Mo2SSeTe2 [P3m1, trigonal], (0001) in-plane biaxial strain of +1%
functional: rev-vdW-DF2
energy relative to the unstrained cell: 2.659 meV/atom
mean in-plane stress, positive in tension: 1.908 GPa

HfPt2NiSi4 [Pm]
functional: PET-OMat-S (machine-learned potential)
energy of formation: -0.5 eV per atom

GdNi5As3 [Cmcm]
functional: PBE+U
energy of formation: -0.5 eV per atom

MgTiO3 [C2/m, monoclinic], (001) in-plane biaxial strain of +4.5%
functional: r2SCAN
energy relative to the unstrained cell: 29.66 meV/atom
mean in-plane stress, positive in tension: 7.362 GPa

MnFe2Pd2Ni7 [P4mm], +2% biaxial strain in the (001) plane
functional: PET-OMat-S (machine-learned potential)
volume: 12 Å³ per atom

Sc3TaO7 [C2221, orthorhombic], (001) in-plane biaxial strain of -1%
functional: revTPSS
hole mass (harmonic mean over directions): 1.875 m_e

HgZnSiSe2S2 [P-4, tetragonal], (110) in-plane biaxial strain of -1.5%
functional: PBE+D3(BJ)
theoretical band gap: 1.1 eV

hexagonal diamond Si
functional: PBEsol
volume: 20 Å³ per atom
experimental value: Si (Fd-3m): volume = 20.02 Å³/atom (diffraction)

NiPS3 [C2/m, monoclinic]
functional: rev-vdW-DF2
shortest distance from S to its first shell of neighbours: 2.050 Å
longest distance from S to its first shell of neighbours: 2.054 Å

CsCl-type FeTi
functional: WC
remark: doubtful
density of states within about 0.2 eV of the Fermi level: 0.283 states/eV per atom

W2CoNi [P4/mmm, tetragonal]
functional: WC
remark: not the ground state
density of states within about 0.2 eV of the Fermi level: 1.209 states/eV per atom
spin polarisation near the Fermi level: 0.27 %
largest spin moment on one atom: 0.344 μB

AsSb3Se3Te3, sheet
functional: r2SCAN
remark: doubtful
ionization potential: 5.3 eV